DFT results

crystal, symmetry, system, experimental value, functional, remark, result
beta-Si3N4, P6_3/m, -, "bulk modulus = 259 GPa (single crystal, from elastic constants measured by Brillouin scattering)", r2SCAN, -, bulk modulus K 255 GPa
MnGeO3 ilmenite, -, transition: Néel, "Curie-Weiss temperature = -245 K (ilmenite, fit above 300 K, magnetic susceptibility)", HSE06 fit to orders, -, mean-field Néel temperature T_N from HSE06 energy mapping 183 K; Weiss temperature θ from exchange constants fitted to HSE06 spin-configuration energies -209 K; magnon bandwidth from HSE06 energy mapping 19 meV; HSE06 magnon velocity v_m by the energy-mapping method 6.0 km/s
orthorhombic ZrNH, Pnma, -, -, r2SCAN, -, E_f -1.3 eV/atom
monoclinic CuWF8 (copper tungsten fluoride), C2/c, -, -, r2SCAN+rVV10, -, max. atomic moment 0.77 Bohr magnetons; saturation magnetisation μ_0M_s 0.00 T; min(E_non-FM) − E_FM -3 meV per magnetic atom
tetragonal V2NiH6 (vanadium nickel hydride), I4/mmm, -, -, PBEsol, -, average volume per atom 6 Å^3/atom
orthorhombic Ba3RhAs3 (barium rhodium arsenide), Cmcm, -, -, r2SCAN, the magnetic order is undecided, net magnetic moment μ 0.0 μB per atom
trigonal MgGa2O2 (magnesium gallium oxide), P3m1, -, -, r2SCAN, -, E_f -1.8 eV/atom
ZrNiAsH, P-6m2, "(10-11) surface, no spin", -, r2SCAN, -, specific surface energy 1.0 J/m²
spinel Y2MgS4, -, -, -, r2SCAN, -, average volume per atom 25 Å^3/atom
rhombohedral BeMoN2 (beryllium molybdenum nitride), R3m, (11-20) face, -, r2SCAN, -, specific surface energy 3.0 J/m²
MoF3, Pm-3m, -, -, r2SCAN+U, -, net magnetic moment μ 0.0 μB per atom
triclinic SiSeF8, P1, -, -, r2SCAN+rVV10, -, E_f -2.6 eV/atom
trigonal In-Al-Sn compound InAlSn, P-3m1, -, -, r2SCAN, -, net magnetic moment μ 0.0 μB per atom
tetragonal YTh4CdAs4 (yttrium thorium cadmium arsenide), I4/m, -, -, r2SCAN, -, mass per unit volume 8.63 g cm⁻³; energy above the lowest-energy combination of other phases 101 meV atom⁻¹; crystal binding energy relative to isolated atoms 5.31 eV/atom; electronic DOS g(E_F) 0.48 per eV per atom
monoclinic Mg2WSe5 (magnesium tungsten selenide), P2_1/c, -, -, r2SCAN+rVV10, -, net magnetic moment μ 0.0 μB per atom
Mn2HfAl, Fm-3m, (111) surface, -, r2SCAN, -, specific surface energy 2.0 J/m²
monoclinic Ti3MoN5 (titanium molybdenum nitride), C2/m, -, -, r2SCAN, -, mass per unit volume 5.81 g cm⁻³; crystal binding energy relative to isolated atoms 6.32 eV/atom; electronic DOS g(E_F) 0.21 per eV per atom
monoclinic Ca6CoPd8Si3 (calcium cobalt palladium silicide), C2/m, "(20-1) face, without spin polarization", -, PBEsol, -, work function 2.7 eV
orthorhombic FeRh2H (iron rhodium hydride), Immm, -, -, r2SCAN, -, max. atomic moment 2.97 Bohr magnetons; saturation magnetisation μ_0M_s 1.12 T; Fermi-level spin polarization magnitude 2 %; min(E_non-FM) − E_FM 45 meV per magnetic atom
orthorhombic Mg3Fe4Pd6ZnAl6, Pmmm, -, -, r2SCAN, -, mass per unit volume 6.89 g cm⁻³; energy above the lowest-energy combination of other phases 78 meV atom⁻¹; crystal binding energy relative to isolated atoms 4.11 eV/atom; electronic DOS g(E_F) 0.29 per eV per atom
tetragonal Au2MoS4 (gold molybdenum sulfide), I-4, -, -, r2SCAN+rVV10, -, net magnetic moment μ 0.0 μB per atom
LiSiBO4, Pc, (110) surface, -, r2SCAN, -, specific surface energy 0.9 J/m²
Lu2BeO4, Fddd, -, -, r2SCAN, -, E_f -3.5 eV/atom
orthorhombic Na2BaSiO4, Pnma, -, -, r2SCAN, -, net magnetic moment μ 0.0 μB per atom
triclinic SbBr4Cl5, P-1, -, -, optB86b-vdW, -, net magnetic moment μ 0.0 μB per atom
rhombohedral MnTiTe2 (manganese titanium telluride), R-3m, -, -, r2SCAN+rVV10, -, average volume per atom 24 Å^3/atom
hexagonal ScCo2BeB2 (scandium cobalt beryllium boride), P6/mmm, -, -, r2SCAN, -, net magnetic moment μ 0.0 μB per atom
rhombohedral NiGe(BO3)2, R-3, -, -, r2SCAN+U, the magnetic order is undecided, max. atomic moment 1.74 Bohr magnetons; saturation magnetisation μ_0M_s 0.27 T; min(E_non-FM) − E_FM 0.0 meV per magnetic atom
rhombohedral Ba2SiSb6, R-3m, -, -, r2SCAN, -, E_f -0.3 eV/atom
tetragonal Sr-Cu-In compound SrCuIn5, I4mm, -, -, r2SCAN, -, average volume per atom 26 Å^3/atom
triclinic Cd3Fe5Ga4S16 (cadmium iron gallium sulfide), P1, -, -, r2SCAN, -, E_f -0.7 eV/atom
tetragonal Ti-V-Ga compound TiV5Ga2, P4_2/mcm, -, -, r2SCAN, -, average volume per atom 14 Å^3/atom